Simulation summary

PBEsol+D3 predicts that rhombohedral Au3KNa2Sb2 in R-3m has a computed band gap of 0.00 eV.
HSE06 predicts that orthorhombic ordered Ti0.5Zr0.5O2 in Pmc21 (in the TiGeO4 lattice) has a computed band gap of 4.75 eV. Experiment gives unstrained Ti0.5Zr0.5O2 (alloy, Pbcn) a band gap of 3.65 eV (diffuse reflectance at room temperature).
r2SCANh+SOC predicts that orthorhombic O4SnSr2 in Cmce (pressure: 5 GPa) has a computed band gap of 4.95 eV. In the lab, O4SnSr2 (Cmce) at ambient pressure shows an optical gap of 4.6 eV (roughly, at an unstated temperature, by optical absorption).
HSE06 predicts that orthorhombic PtZnZr in Cmcm has a computed band gap of 0.00 eV.
HSE06 gives monoclinic ordered Zn0.75Cd0.25S0.25Se0.25Te0.5 in Cm a computed band gap of 1.66 eV.
HSE06 gives monoclinic Pb6SeTe5 in C2/m a computed band gap of 1.08 eV.
HSE06+D3(BJ) gives monoclinic Ni2PdPtTe8 in C2/m a computed band gap of 0.00 eV.
HSE06 predicts that tetragonal Ag2CuIn in I4/mmm has a computed band gap of 0.00 eV.
WC predicts that hexagonal LiO in P-6m2 has a computed band gap of 1.71 eV. Experiment gives LiO (P63/mmc) an optical gap of 3.0 eV (powder, 295 K, UV/Vis diffuse reflectance).
HSE06 predicts that monoclinic Br3ClFr6H2 in Cm has a computed band gap of 3.49 eV.
GW (G0W0@r2SCAN) predicts that chalcopyrite BCuS2 has a computed band gap of 2.43 eV. When it is measured, the optical gap is 3.61 eV (at an unstated temperature, by diffuse reflectance, on a powder).
r2SCAN predicts that cubic Cl6Cs2KY in Fm-3m (in the Cs2KScCl6 lattice) has a computed band gap of 5.77 eV.
PBEsol gives Ti4AuAg in P4/mmm a computed band gap of 0.00 eV.
PBEsol+DMFT gives W3VSi2C6 in P3m1 (at 10 GPa) a computed band gap of 0.00 eV.
DD-RSH-CAM gives r-BN in R3m (+1% (0001) biaxial strain) a computed band gap of 6.37 eV. Experiment gives unstrained BN (3-layer polytype, R3m) an optical gap of 5.95 eV (8 K, micro-photoluminescence).
r2SCAN0 predicts that tetragonal Bi2O2Se in I4/mmm has a computed band gap of 2.03 eV.
MS2 gives cubic AlCu2 in Fm-3m (in the Au2Al lattice) a computed band gap of 0.00 eV.
DD-RSH-CAM gives trigonal F6GeLi2 in P-31m a computed band gap of 13.79 eV.
PBEsol+D3(BJ)+SOC gives tetragonal ordered Mg0.5Cd0.5At2 in I41/a a computed band gap of 0.83 eV.
rVV10 predicts that orthorhombic O2Se in Pmc21 (uniaxially strained by +1% along [010]) (remark: doubtful: it relaxed to a cell whose proportions differ from the given one's by over 8%) has a computed band gap of 3.35 eV.
HSE06 gives monoclinic AlAs2In2Sb in Cm a computed band gap of 0.73 eV.
PBEsol gives monoclinic CdMg2S3 in Cc a computed band gap of 2.45 eV.
r2SCAN predicts that tetragonal ordered Mg0.4Cd0.4Zn0.2S in I-4m2 has a computed band gap of 2.45 eV.
DD-r2SCANH predicts that zinc-blende BeS in F-43m (-3% biaxial strain in the (001) plane) has a computed band gap of 4.33 eV. In experiments on unstrained BeS (F-43m), the band gap is 5.5 eV.
HISS predicts that rhombohedral Cr2O6SbSc in R3 (remark: not the ground state) has a computed band gap of 3.60 eV.
PBEsol predicts that TaAu3 in P-6m2 has a computed band gap of 0.00 eV.
HSE06 gives tetragonal ordered LiCl0.5I0.5 in I-42d (-3% (001) biaxial strain) a computed band gap of 5.62 eV.
HSE06 predicts that La6MnZnN2 in I4/mmm (-1.2% biaxial strain in the (110) plane) has a computed band gap of 0.00 eV.
vdW-DF-cx predicts that tetragonal CuNiRu in P4mm (in the CoNiCu lattice) has a computed band gap of 0.00 eV.
DD-r2SCANH gives tetragonal BaFMgSb in P4/nmm a computed band gap of 2.16 eV.
HISS predicts that tetragonal PdPtSn4 in P4/mmm has a computed band gap of 0.00 eV.
HSE06 predicts that tetragonal AuPdZr4 in I422 has a computed band gap of 0.00 eV.